trigonal copper aluminum gallium oxide (Cu$_{4}$Al$_{3}$GaO$_{8}$) [P-3m1, #164] | PBEsol | volume: 10.2 Å3/atom
TaN [P63mc] | PBE | volume: 13.1 Å3/atom [expt.: TaN (P6/mmm): volume 11.28 Å³/atom (diffraction)]
NiAl5 [Amm2] | MACE-MPA-0 (machine-learned potential) | lowest zone-center optical phonon frequency (negative if imaginary): 57.61 cm⁻¹
ZrS2 [P-3m1] | PBE+D3(BJ) | G$_{VRH}$: 28.05 GPa | Hill-averaged Young's modulus: 68.14 GPa | elastic stiffness coefficient c$_{11}$: 137.3 GPa | elastic stiffness coefficient c$_{12}$: 26.81 GPa | elastic stiffness coefficient c$_{13}$: 9.12 GPa
Cd2HgZnS4 [P3m1], +1.6% biaxial strain in the (0001) plane | PBE | orientationally averaged effective hole mass (harmonic average): 0.265 m0 | energy relative to the unstrained structure: 3.302 meV/atom | average in-plane stress (tensile positive): 1.423 GPa
tetragonal titanium gold copper silicide (Ti$_{2}$AuCuSi$_{4}$) [P-4m2, #115], pressure: 15 GPa | PBEsol | volume: 13.0 Å3/atom
monoclinic tantalum vanadium oxide (Ta$_{3}$VO$_{10}$) [Pm, #6], -0.75% (100) biaxial strain | PBEsol | energy relative to the unstrained structure: 2.017 meV/atom | average in-plane stress (tensile positive): -3.252 GPa
tetragonal silver gold chloride (Ag$_{3}$AuCl$_{4}$) [I4/mmm, #139] | PBE+D3(BJ) (remark: doubtful: it includes the strain energy of another functional's geometry) | formation energy: -0.31 eV/atom